| formula | space group | system | method | V/N [Å³ per atom] | lab value |
|---|---|---|---|---|---|
| LuTaS4 | C2/c | - | PET-MAD-S 1.6 (machine-learned potential) | 21.0 | - |
| PdAg5 | No. 65 | - | PET-MAD-S 1.6 (machine-learned potential) | 17.0 | - |
| Co2Al2Si | No. 164 | +2% axial strain in the [0001] direction | DFT (r2SCAN) | 12.8 | - |
| Fe2Zn3 | P-3m1 | - | DFT (PBEsol) | 13.9 | - |
| YGaO2S | No. 99 | - | hybrid DFT (HSE06) | 15.4 | - |
| MoV2S6 | R-3 | - | DFT (LDA) | 15.9 | - |
| C15 NbCr2 | No. 227 | -1.2% axial strain in the [110] direction | hybrid DFT (HSE06) | 13.5 | unstrained NbCr2 (Fd-3m): volume = 14.13 Å³/atom (diffraction) |
| La2GeSi | Pmc21 | - | DFT (r2SCAN) | 26.4 | - |
| Ge3Si | P-4m2 | -1.5% uniaxial strain along [001] | DFT (PBEsol) | 21.8 | - |
| Pd4Cu3 | No. 146 | - | DFT (PBEsol) | 13.3 | - |
| wurtzite boron monophosphide | No. 186 | - | vdW-DF3-opt2 | 11.7 | BP (F-43m): volume = 11.77 Å³/atom (diffraction) |
| HfPd2Cu | I4/mmm | - | DFT (PBEsol) | 15.0 | - |
| BaAg2Se2 | P-3m1 | - | hybrid DFT (HSE06) | 26.9 | - |
| SnGe3C2 | No. 156 | P = 5 GPa | DFT (LDA) | 16.0 | - |
| Ag2O (disilver oxide) | No. 136 | - | DFT (PBEsol) | 15.2 | Ag2O (Pn-3m): volume = 17.50 Å³/atom (diffraction) |
| SbN2Se2 | No. 12 | - | r2SCAN+D3(BJ) | 25.3 | - |